DFT results

ordered GaTe₀.₅Se₀.₅ [R3̄m], biaxial ε∥ = -2%, (112̄0) plane | PBEsol | computed band-gap energy: 0.00 eV [lab value: GaTe0.5Se0.5 (alloy, monoclinic, C2/m): band gap = 1.8 eV (nanostructure, photoluminescence)]
ordered WS₁.₅Se₀.₅ [P3̄m1] | PBE0@PBE | computed band-gap energy: 1.76 eV
rhombohedral germanium selenide | GW (G0W0@PBE) | computed band-gap energy: 0.55 eV [lab value: GeSe (Pnma): band gap = 1.2 eV (optical)]
CuNiLi₂O₄ [P2/m] | PBE | computed band-gap energy: 0.00 eV
BaCu2SnSe4 [Ama2], -3% biaxial strain in the (001) plane, other dimensions held | HSEsol | computed band-gap energy: 1.42 eV [lab value: unstrained BaCu2SnSe4 (orthorhombic, Ama2): band gap = 1.72 eV]
boron oxide [R3̄c] | rev-vdW-DF2 | computed band-gap energy: 4.58 eV [lab value: B2O3 (amorphous): optical gap = 7.2 eV (UV absorption edge)]
ordered Hf₀.₂₅Ti₀.₂₅Zr₀.₅Se₂ [I4̄2m] | HSEsol (remark: doubtful: the step to a band edge, which was taken from another method's bands, may not hold here) | computed band-gap energy: 0.98 eV
ordered Sn₀.₅Ge₀.₅Bi₂Te₄, two-dimensional (2D) nanosheet, in-plane strain: +3.6%, biaxial | r2SCAN | computed band-gap energy: 0.65 eV